Computed values

At the DFT-HSE06 level, Ga₂O₃ in No. 62 shows a calculated lowest direct band-gap energy E_dir of 3.540 eV. In experiments on Ga2O3 (β, C2/m), the smallest direct gap is 4.9 eV (ARPES). According to GW (G0W0 from r2SCAN), Zn2Sn2S3Se in R3m has a calculated lowest direct band-gap energy E_dir of 1.078 eV. At the rSCAN level, In₂ScYN₄ in No. 99 (-2% uniaxial strain along [001]) shows a calculated lowest direct band-gap energy E_dir of 1.081 eV. According to DD-PBE0, CuAu-ordered GaAlAs2 in P-4m2 (at 4 GPa) has a calculated lowest direct band-gap energy E_dir of 1.830 eV. According to DD-RSH-CAM, RuK₂O₂Cl₄ in No. 139 has a calculated lowest direct band-gap energy E_dir of 5.133 eV. At the DFT-PBEsol level, m-HfO₂ (at 6 GPa) shows a calculated lowest direct band-gap energy E_dir of 4.263 eV. Experiment gives HfO2 (monoclinic, P21/c) at ambient pressure a smallest direct gap of 5.61 eV (powder, 300 K, diffuse reflectance). At the N12 level, ZnTe in No. 160 shows a calculated lowest direct band-gap energy E_dir of 1.245 eV. As measured, ZnTe (cubic, F-43m) has a band gap of 2.2 eV (298 K). According to DFT-PBEsol, SrB2O4 in Cccm has a calculated lowest direct band-gap energy E_dir of 5.120 eV.